Computed values

At the r2SCAN+U level, monoclinic SrCr2O4 (space group P21/m) shows a largest atomic moment of 2.43 μB, a magnetisation of 0.00 T and a lead of parallel spins over the best other order of -30 meV per magnetic atom.
At the r2SCAN+U+rVV10 level, tetragonal Mn4NI5 (space group I-4) shows a largest atomic moment of 3.88 μB, a magnetisation of 0.00 T and a lead of parallel spins over the best other order of -105.4 meV per magnetic atom.
At the r²SCAN level, tetragonal BaCaMn2Ge2 (space group P4/nmm) shows a largest atomic moment of 3.98 μB, a magnetisation of 0.00 T, a size of the spin polarisation at Fermi level of 0.0 % and a lead of parallel spins over the best other order of -237 meV per magnetic atom.
According to r2SCAN+U, orthorhombic RbCoO2 (space group P212121) has a largest atomic moment of 2.68 μB, a magnetisation of 0.00 T and a lead of parallel spins over the best other order of -245 meV per magnetic atom.
According to r2SCAN+rVV10, RbEuO2 (space group R-3m) (remark: the magnetic order is undecided) has a largest atomic moment of 6.00 μB, a magnetisation of 0.99 T and a lead of parallel spins over the best other order of 0.0 meV per magnetic atom.
According to r2SCAN+U, tetragonal CaCo2O4 (space group I41/a) has a largest atomic moment of 1.79 μB, a magnetisation of 0.00 T and a lead of parallel spins over the best other order of -31 meV per magnetic atom.
At the r²SCAN level, Ag3F8 (space group P-1) shows a largest atomic moment of 0.53 μB, a magnetisation of 0.00 T and a lead of parallel spins over the best other order of -3 meV per magnetic atom.
According to r²SCAN, rhombohedral Ti4V3C2N5 (space group R-3m) has a largest atomic moment of 0.77 μB, a magnetisation of 0.00 T, a size of the spin polarisation at Fermi level of 0.0 % and a lead of parallel spins over the best other order of -43 meV per magnetic atom.
According to PBEsol, hexagonal Y2Co3Sn (space group P63/mmc) has a largest atomic moment of 0.68 μB, a magnetisation of 0.00 T, a size of the spin polarisation at Fermi level of 0.0 % and a lead of parallel spins over the best other order of -11 meV per magnetic atom.
At the r²SCAN level, tetragonal Fe2NiPd (space group P4/mmm) shows a largest atomic moment of 3.11 μB, a magnetisation of 1.64 T, a size of the spin polarisation at Fermi level of 54 % and a lead of parallel spins over the best other order of 131 meV per magnetic atom.
At the r²SCAN level, orthorhombic Tm2CuO4 (space group Cmce) (remark: 4f moments left out) shows a largest atomic moment of 0.50 μB, a magnetisation of 0.00 T and a lead of parallel spins over the best other order of -105 meV per magnetic atom.
According to r2SCAN+rVV10, 2H-niobium(IV) telluride (space group P63/mmc) has a largest atomic moment of 0.59 μB, a magnetisation of 0.00 T, a size of the spin polarisation at Fermi level of 0.0 % and a lead of parallel spins over the best other order of -1 meV per magnetic atom.
According to r2SCAN+U, Rb3U4O12 (space group P4mm) has a largest atomic moment of 0.94 μB, a magnetisation of 0.00 T and a lead of parallel spins over the best other order of -14 meV per magnetic atom.
According to r²SCAN, monoclinic NiTeO4 (space group P2/c) has a largest atomic moment of 1.65 μB, a magnetisation of 0.00 T and a lead of parallel spins over the best other order of -14 meV per magnetic atom.
At the r2SCAN+U level, monoclinic Rb2CuTi2F12 (space group C2/m) (remark: the magnetic order is undecided) shows a largest atomic moment of 0.80 μB, a magnetisation of 0.04 T and a lead of parallel spins over the best other order of 0.0 meV per magnetic atom.
According to r²SCAN, tetragonal Ti2VRu4Si (space group P4/mmm) has a largest atomic moment of 0.73 μB, a magnetisation of 0.00 T, a size of the spin polarisation at Fermi level of 0.0 % and a lead of parallel spins over the best other order of -19 meV per magnetic atom.
Experiment gives Sr3Fe2O5Cl2 (I4/mmm) an ordered moment of 4.4 μB (for Fe, at a low temperature, by neutron diffraction, on a powder). At the r2SCAN+U+rVV10 level, Sr3Fe2O5Cl2 (space group I4/mmm) shows a largest atomic moment of 3.75 μB, a magnetisation of 0.00 T and a lead of parallel spins over the best other order of -304 meV per magnetic atom.
At the r2SCANh level, trigonal Ba2EuNiTa2O9 (space group P-3m1) shows a largest atomic moment of 6.87 μB, a magnetisation of 0.29 T and a lead of parallel spins over the best other order of 0.0 meV per magnetic atom.
At the r²SCAN level, monoclinic Li3Mg2IrO6 (space group C2/m) shows a largest atomic moment of 0.85 μB, a magnetisation of 0.00 T and a lead of parallel spins over the best other order of -7 meV per magnetic atom.
At the r2SCAN+U+rVV10 level, hexagonal VReBr6 (space group P-62m) shows a largest atomic moment of 2.16 μB, a magnetisation of 0.00 T and a lead of parallel spins over the best other order of -75 meV per magnetic atom.
According to r²SCAN, triclinic Sr2CoRuO6 (space group P-1) has a largest atomic moment of 2.80 μB and a magnetisation of 0.00 T.
According to r²SCAN, monoclinic Cu4Rh5O10 (space group C2/m) has a largest atomic moment of 0.27 μB, a magnetisation of 0.05 T, a size of the spin polarisation at Fermi level of 30 % and a lead of parallel spins over the best other order of 0.0 meV per magnetic atom.
According to r2SCAN+U, trigonal Ba3NiOs2O9 (space group P-3m1) has a largest atomic moment of 1.75 μB, a magnetisation of 0.00 T and a lead of parallel spins over the best other order of -293 meV per magnetic atom.
At the r²SCAN level, CuTiS2 (space group P-3m1) shows a largest atomic moment of 0.57 μB, a magnetisation of 0.15 T, a size of the spin polarisation at Fermi level of 41 % and a lead of parallel spins over the best other order of 6 meV per magnetic atom.